DFT results

With optB88-vdW, we obtain for Mg2CdWSe6 (space group Imm2) a calculated bandgap energy of 0.22 eV. With vdW-DF-C09, we obtain for orthorhombic CaH2 (under +4.5% shear between [001] and [100]) a calculated minimum direct band gap of 3.671 eV. With DFT-PBEsol, we obtain for In3SbAs2 (space group P3m1) a mass density of 5.651 g/cc, a mean distance to the closest neighbouring atom of 2.661 Å, a length of lattice vector a of 4.401 Å, a lattice constant c of 10.79 Å and a Sb-site bond length averaged over the 4 nearest neighbours of 2.768 Å. With DFT-HSE06, we obtain for Ge4SSe3 (space group Pm) a calculated minimum direct band gap of 1.608 eV. Calculations on B20 CoSi (space group P213) with DFT-PBEsol (remark: without LO-TO splitting) yield a highest Γ-point phonon frequency of 451 cm^-1. Measurements on it find a highest zone-centre phonon of 423.4 cm⁻¹ (B20 cubic, single crystal, 40 K, inelastic neutron scattering). Calculations on BaNaZn2Ge2 (space group P-6m2) with DFT-PBE yield an electronic DOS in a window of about ±0.2 eV centered on the Fermi energy of 0.464 states/eV per atom. Calculations on In3NSb2 (space group Immm) (at p = 3 GPa) with PBE+D3(BJ) yield a length of lattice vector a of 3.245 Å, a b lattice parameter of 5.360 Å, a lattice constant c of 14.77 Å, a mass density of 7.783 g/cc, a mean distance to the closest neighbouring atom of 2.556 Å and a shortest In–neighbor distance in the first coordination shell of 2.278 Å. Calculations on Mg2ZnCl6 (space group C2/m) (ε_biax = +2% in the (001) plane) with PBE+D3(BJ) yield an E(ε) − E(0) of 4.292 meV/atom and a mean biaxial stress (tension positive) of 1.672 GPa. With DFT-PBE, we obtain for VMnAs (space group P4/nmm) (remark: doubtful) an electronic DOS in a window of about ±0.2 eV centered on the Fermi energy of 1.066 states/eV per atom. With PBE+D3, we obtain for In2PSb (space group P-4m2) an atomic volume of 30.7 Å³ per atom. Calculations on AuCrO2 (space group C2/m) with PBEsol+U yield a magnetic moment of 0.00 μB/atom. With DFT-PBE, we obtain for LiCd2 (space group P6/mmm) an atomic volume of 21.0 Å³ per atom.